Benchmark for Sr2CuWO6 (I4/m)

Volume. Experiment gives 12.32 Å³/atom (diffraction) and 12.40 Å³/atom (diffraction). Calculations give 12.42 Å³/atom with DFT-r2SCAN, 12.93 Å³/atom with PET-OMat-S (machine-learned potential), 11.93 Å³/atom with DFT (LDA), 12.96 Å³/atom with SevenNet-0 (machine-learned potential), 12.43 Å³/atom with r²SCAN+U, 12.99 Å³/atom with SevenNet-l3i5 (machine-learned potential), 12.9 Å³/atom with MACE-MPA-0 (machine-learned potential), 12.27 Å³/atom with r²SCAN+rVV10, 13.02 Å³/atom with CHGNet 0.3.0 (machine-learned potential), 12.78 Å³/atom with LAK, 12.85 Å³/atom with DFT-PBE, 12.31 Å³/atom with DFT-PBEsol and 12.41 Å³/atom with DFT-HSE06.

Curie-Weiss temperature. In the lab it is -116 K. Calculations give -89 K with DFT-r2SCAN.

Highest zone-center phonon (calculated without LO-TO splitting). Measurements give 857 cm⁻¹ (polycrystal, 295 K, Raman). Calculations give 842 cm⁻¹ with DFT-r2SCAN.

Lattice constant c. Experiment gives 8.413 Å (powder XRD), 8.415 Å (diffraction), 8.417 Å (powder XRD) and 8.398 Å (diffraction). Calculations give 8.667 Å with DFT-PBE, 8.604 Å with DFT-r2SCAN and 8.465 Å with DFT (LDA).

Lattice constant a. Measurements give 5.417 Å (diffraction) and 5.428 Å (powder XRD). Calculations give 5.308 Å with DFT (LDA), 5.388 Å with DFT-r2SCAN and 5.446 Å with DFT-PBE.

Néel temperature. Measurements give 24 K (by muon spin rotation, on a polycrystal). Calculations give 34 K with DFT-r2SCAN.